Simulation summary

Crystal & Symmetry & System & Functional & Result & expt. \\
\hline
freieslebenite AgPbSbS$_{3}$ & - & - & DFT-r2SCAN & volume 24.7 Å³/atom & volume 23.86 Å³/atom (diffraction) \\
orthorhombic BeTa$_{2}$O$_{4}$ & Pmn2$_{1}$, No. 31 & spin-paired calculation & DFT-r2SCAN & ΔH$_{f}$ -2.53 eV atom⁻¹ & - \\
monoclinic ZnMn$_{2}$F$_{6}$ & C2/m, No. 12 & - & DFT-r2SCAN & volume 12.6 Å³/atom & - \\
hexagonal CsK$_{2}$Bi & P6$_{3}$mc, No. 186 & - & r2SCAN+rVV10 & magnetic moment 0.00 μB/atom & - \\
rhombohedral Cs$_{2}$NiGeBr$_{6}$ & R3m, No. 160 & - & DFT-r2SCAN & magnetic moment 0.00 μB/atom & - \\
hexagonal KSnAs & P6$_{3}$mc, No. 186 & - & DFT-r2SCAN & ρ$_{calc}$ 4.07 g/cm^3; energy relative to competing phases -38 meV/atom; cohesive energy E$_{c}$ 2.83 eV atom⁻¹ & - \\
TbRu3B2 & No. 191 & - & DFT-PBE & ΔH$_{f}$ -0.46 eV atom⁻¹ & - \\
tetragonal CsMn$_{4}$As$_{3}$ & P4/mmm, No. 123 & - & r2SCAN+rVV10 & ΔH$_{f}$ -0.58 eV atom⁻¹ & - \\
monoclinic (C$_{2}$H$_{8}$N)$_{2}$(Br$_{2}$)Br$_{2}$ & C2/m, No. 12 & - & HSE06+D3 & volume 11.9 Å³/atom & - \\
hexagonal CaLuIr$_{3}$Al & P$\bar{6}$m2, No. 187 & - & DFT-r2SCAN & magnetic moment 0.00 μB/atom & - \\
cubic Li$_{2}$CuGe & F$\bar{4}$3m, No. 216 & - & DFT-r2SCAN & magnetic moment 0.00 μB/atom & - \\
monoclinic RbCa$_{2}$InBr$_{6}$ & P2$_{1}$/m, No. 11 & - & r2SCAN+rVV10 & ΔH$_{f}$ -1.95 eV atom⁻¹ & - \\